DFT results

PBEsol+DMFT predicts that ordered Nb0.5Ta0.5C in R-3m has a largest lasting moment of a d shell in the paramagnet of 0.024 μB, a largest instantaneous moment of a d shell of 1.656 μB and a mass enhancement of the quasiparticles of 1.036. r2SCAN predicts that InMnSn in P4/nmm (remark: doubtful) has a spin polarisation near the Fermi level of -27.59 %. r2SCAN predicts that KMgRbSe4Zn2 in Cm has a highest zone-centre vibration of the computed cell of 275.8 cm⁻¹ and an energy of mixing from Rb2MgZn2Se4 and K2MgZn2Se4 in the C2/m structure of 1.638 meV/atom. HSE06 gives SrO2 in Cmcm (+2.25% uniaxial strain along [001]) a calculated band gap of 4.42 eV. PBEsol+DMFT predicts that Ti2Cd in I4/mmm (on the lattice of Ti2Zn) has a largest lasting moment of a d shell in the paramagnet of 0.146 μB, a largest instantaneous moment of a d shell of 1.696 μB and a mass enhancement of the quasiparticles of 1.179. AM05 gives L10 AuCu in P4/mmm (+2% strain applied along the [100] axis) a lowest optical phonon at the zone centre (negative if imaginary) of 145.8 cm⁻¹. optB86b-vdW+U gives chalcopyrite AlCuTe2 ((001)-plane biaxial strain: -2.4%) a volume of 27.1 Å³ per atom. GAM predicts that Au2Si2Y in I4/mmm (+6.75% shear, axes [110] and [001]) (remark: without LO-TO splitting) has a highest zone-center phonon of 517 cm⁻¹. PBEsol gives cubic CsO4Cl in F-43m a volume of 20.2 Å³ per atom. As measured, it has a volume of 21.01 Å³/atom (diffraction). OFR2 gives Y2Au2S3O in Pm (remark: doubtful: it includes the strain energy of another functional's geometry) an energy of mixing from YAuO2 and YAuS2 in the R-3m structure of 66.15 meV/atom. AM05 gives Ca3Ge2SnTe6 in P1 (remark: doubtful) an electron effective mass of 0.19 electron masses. r2SCAN gives AlAs2Ga6P5 in R3m (fixed In6AlP5As2 cell) a calculated band gap of 0.32 eV.